Calculated properties

r²SCAN predicts that interstitial Se in Co14Ni (P42/mnm) (remark: with the framework broken) has a Se binding energy (one added atom) of -2.52 eV.
HSE06 predicts that CaMn2P2 (I4/mmm) has a calculated E_gap of 0.8 eV.
r²SCAN predicts that AgRh₂₃Nb₈ (#123) has an E_form of -0.5 eV/atom.
Experimentally, SiC (P3m1) has a volume of 10.34 Å³/atom (diffraction). r2SCAN+rVV10 predicts that 10H-SiC (#156) has a volume of 10 Å3/atom.
In the lab, GeSe (Pnma) shows a volume of 22.91 Å³/atom (diffraction). r2SCAN+rVV10 predicts that alpha-GeSe (Pnma) (no spin) has a volume of 24 Å3/atom.
r²SCAN predicts that V₃CsO₈ (#11) has a G-modulus of 17 GPa and a modulus of elasticity in tension of 43 GPa.
r2SCAN+rVV10 predicts that BiPbZnAs (#160) has a total magnetic moment per atom of 0.0 μB per atom.
r²SCAN gives Ta₄C₃N (#221) a crystallographic density Dx of 14.63 g/cm^3, an E_hull (compound itself excluded from the hull) of 81 meV atom⁻¹, a cohesion energy of 8.21 eV/atom and a N(EF) of 0.33 per eV per atom.
r²SCAN predicts that a (103)-oriented surface of Dy₃SiS₂ (#71) (remark: on (103), N next to Dy, H to Dy and Si) has a DFT-r2SCAN reaction barrier for NH₃ dissociation from the adsorbed molecular precursor of 0.94 eV, an energy of dissociatively adsorbed NH₃ with adjacent fragments, using the r²SCAN functional of -0.63 eV and a NH₃ dissociation TS energy (r2SCAN) of -0.018 eV.
r²SCAN predicts that In24GeSi23O72 (P312) has an E_form of -2.3 eV/atom.
r2SCAN+U predicts that Ni₁₀SnGeO₂₀B₄ (#11) has a G-modulus of 85 GPa and a modulus of elasticity in tension of 221 GPa.
r2SCAN+rVV10 predicts that Cu₃CoLa₄ (#6) has a bulk modulus K of 52 GPa.